r2SCAN gives cubic antiperovskite Ca₃SnO a volume of 22 Å³/atom. Measurements on it find a volume of 22.59 Å³/atom (diffraction).

PBE gives HfZrO4 (Pc) a volume of 12 Å³/atom.

LDA gives MgGeO₃ (P4mm) (at 1 GPa) a volume of 11 Å³/atom. As measured, MgGeO3 (C2/c) at ambient pressure has a volume of 10.88 Å³/atom (293 K, diffraction).

PBE predicts that glaserite-type K₃NaCr₂O₈ has a volume of 17 Å³/atom. In the lab, it shows a volume of 15.96 Å³/atom (diffraction).